Computed values

crystal; symmetry; lab value; functional; average volume per atom [Å³/atom]
TiPtGa; P6₃/mmc, #194; -; r2SCAN; 16
Li2Ni3Te2O12; R-3; -; r2SCAN; 10
tetragonal YOCl; P4/nmm, #129; volume 16.75 Å³/atom (diffraction); PBE; 17
ordered NI₀.₅Br₀.₅O₃; C2, #5; -; r²SCAN+D4; 19
LiIrSiO₄; P4₁22, #91; -; r2SCAN; 10
Ba₄Fe₃O₇; Imm2, #44; -; r²SCAN+U; 16
Rb₂CoPtF₆; Fm3̄m, #225; -; r²SCAN+U; 15
Nb₃Sn₂; R3̄m, #166; -; r2SCAN; 21